DFT results

1. tetragonal Sr2ZrSnO6 [I4/m, No. 87], -1.6% uniaxial strain along [001]: PBEsol (remark: without LO-TO splitting) highest phonon wavenumber at q = 0 (without LO–TO splitting) 801 cm-1
2. 8H-ZnS, -3% biaxial strain in the (0001) plane: PBE volume 19.3 A^3/atom; vs measured: unstrained ZnS (8-layer polytype, P63mc): volume 19.71 Å³/atom (diffraction)
3. Al2TeSe [R3m]: r2SCAN+D3(BJ) calculated Eg 1.15 eV
4. LaCrGe3 [P63/mmc]: MACE-MPA-0 (machine-learned potential) volume 19.2 A^3/atom; vs measured: volume 19.20 Å³/atom (295 K, diffraction)